Simulation summary

| Compound | Symmetry | Case | Theory | Remark | Result | observed |
|---|---|---|---|---|---|---|
| CuIn$_2$SbSe$_2$ | I$\bar{4}$m2, No. 119 | - | LDA | - | enthalpy of formation -0.25 eV atom⁻¹ | - |
| C$_8$H$_6$S$_2$ | P2$_1$/c, No. 14 | - | PBEsol+D3(BJ) | doubtful: it includes the strain energy of another functional's geometry | enthalpy of formation 0.06 eV atom⁻¹ | - |
| C$_7$H$_8$S | P2$_1$, No. 4 | - | HSE06+D3 | - | conduction-band effective mass 1.41 m₀ | - |
| Zn$_2$PtO$_4$ | Cmmm, No. 65 | - | PBEsol | - | mean atomic volume 11.4 Å^3/atom | - |
| C4H10Cl2N10Zn | C2/c | at 16 GPa | rVV10 | - | mean atomic volume 7.8 Å^3/atom | C4H10Cl2N10Zn (C2/c) at ambient pressure: volume 11.06 Å³/atom (120 K, diffraction) |
| ZrNi$_2$Si$_2$ | I4/mmm, No. 139 | +2% biaxial strain in the (100) plane, other dimensions held | PBEsol | - | D(E) averaged from about 0.2 eV below to about 0.2 eV above E$_F$ 0.625 states/eV per atom; total energy per atom referenced to zero strain 13.83 meV per atom; mean biaxial stress (tension positive) 7.885 GPa | - |
| Mg$_2$Cd$_3$ZnS$_6$ | P2/m, No. 10 | -1% uniaxial strain along [001] | HSE06@PBE | - | calculated direct band gap 1.859 eV | - |
| TaCo4Al3 | I4/mmm | - | WC | - | D(E) averaged from about 0.2 eV below to about 0.2 eV above E$_F$ 0.369 states/eV per atom; spin polarization near E$_F$ 51.18 %; maximum spin magnetic moment on a single atom 0.584 μB | - |